Calculated properties

Calculations on CoLi2Cl4 (space group Cmmm) (uniaxially strained by +1% along [010]) with r2SCANh (remark: doubtful: the cells may differ in a second way, such as a distortion that only some of them made, so their differences needn't come from the stated change) yield a computed E_gap of 2.51 eV.
Calculations on Sn3ScAs4 (space group Pm-3m) with r²SCAN yield a computed E_gap of 0.00 eV.
Calculations on LiSbS2 (space group P4/mmm) with PBE yield a computed E_gap of 0.00 eV.
With r²SCAN, we obtain for PdZnPb2O6 (space group R3) (on the lattice of CuZnPb2O6) a computed E_gap of 0.50 eV.
Calculations on SnZrPb2O6 (space group Cm) with HSE06 yield a computed E_gap of 3.54 eV.
Calculations on Hf2MoSi6 (space group I4/mmm) with r²SCAN yield a computed E_gap of 0.00 eV.
With LDA, we obtain for SnBeCTe (space group I212121) a computed E_gap of 0.00 eV.
Calculations on FeAs4 (space group C2/c) (biaxial ε∥ = +3%, (100) plane) with PBE0 (remark: doubtful: the step to a band edge, which was taken from another method's bands, may not hold here) yield a computed E_gap of 2.23 eV.
With PBE, we obtain for GaBi (space group P4/mmm) a computed E_gap of 0.00 eV.
Calculations on ordered Ga0.5Al0.5N (space group P3m1) (ordered, space group P3m1, 50% unlike pairs) with HSE06@PBE yield a computed E_gap of 4.22 eV.
With r²SCAN, we obtain for CsAsI4 (space group Cmmm) (lattice fixed to that of CsScI4) a computed E_gap of 1.17 eV.
Calculations on tetragonal HfO2 (uniaxially strained by -0.8% along [100]) with SCAN yield a computed E_gap of 5.12 eV. In experiments on unstrained HfO2 (monoclinic, P21/c), the band gap is 6.0 eV (approximate).
With HSE06@PBE, we obtain for an ultrathin sheet of Y2Te3 a computed E_gap of 1.95 eV.
With PBEsol, we obtain for wurtzite AlP (space group P63mc) a computed E_gap of 1.82 eV. As measured, AlP (phase not stated) has a band gap of 2.45 eV (approximate).
Calculations on Ru3Si (space group Fm-3m) (lattice fixed to that of Fe3Si) with revPBE yield a computed E_gap of 0.00 eV.
Calculations on ordered MoS0.25Se1.75 (space group Pm) with PBE+D3(BJ) yield a computed E_gap of 0.71 eV.
Calculations on ordered GaAs0.2Sb0.8 (space group P4/mmm) with r²SCAN yield a computed E_gap of 0.00 eV. As measured, GaAs0.2Sb0.8 (alloy, F-43m) has a band gap of 0.68 eV (polycrystal, 300 K, optical).
With HSE06@PBE, we obtain for Al2GaAs3 (space group I-4m2) a computed E_gap of 2.01 eV.
With HSE06@PBE, we obtain for ordered Na0.75Li0.25S (space group P-6m2) (uniaxially strained by -3% along [0001]) a computed E_gap of 2.37 eV.
Calculations on Cd3S2Se (space group P3m1) with PBE0 yield a computed E_gap of 2.23 eV.
Calculations on Zr2PbBaO6 (space group Pmm2) with PW91 yield a computed E_gap of 3.24 eV.
Calculations on Ge2SbScTe5 (space group P3m1) (uniaxially strained by -1% along [1-100]) with LDA yield a computed E_gap of 0.36 eV.
With WC, we obtain for Ti2SO (space group Imm2) (uniaxially strained by +2% along [100]) a computed E_gap of 0.00 eV.
With PBE, we obtain for Si3C (space group R3m) (under an applied pressure of 10 GPa) a computed E_gap of 0.00 eV.
Calculations on Zn5CdS6 (space group Cm) (biaxial ε∥ = +1.6%, (100) plane) with PW91 yield a computed E_gap of 1.84 eV.
Calculations on MoW2Zr (space group P2/m) with LDA yield a computed E_gap of 0.00 eV.
With HSE06, we obtain for ZrSSe (space group P3m1) a computed E_gap of 1.19 eV. When ZrSSe (alloy, P-3m1) is measured, the band gap is 1.32 eV (optical absorption).
Calculations on HfRu2IrO8 (space group C2/m) (+1.2% uniaxial strain along [100]) with LDA yield a computed E_gap of 0.00 eV.
Calculations on GaAuGeTe4 (space group Aem2) with PBE yield a computed E_gap of 0.00 eV.
With GW (G0W0 from PBE), we obtain for In2GaAlSbAs3 (space group Pmm2) (-1% uniaxial strain along [010]) a computed E_gap of 0.77 eV.
With TPSS, we obtain for PtIrGe2 (space group Pmn21) a computed E_gap of 0.00 eV.
With LDA, we obtain for hexagonal Ag2O (space group P-3m1) (on the lattice of Ag2F) a computed E_gap of 0.00 eV. Experimentally, unstrained Ag2O (Pn-3m) has a band gap of 1.2 eV (approximate value).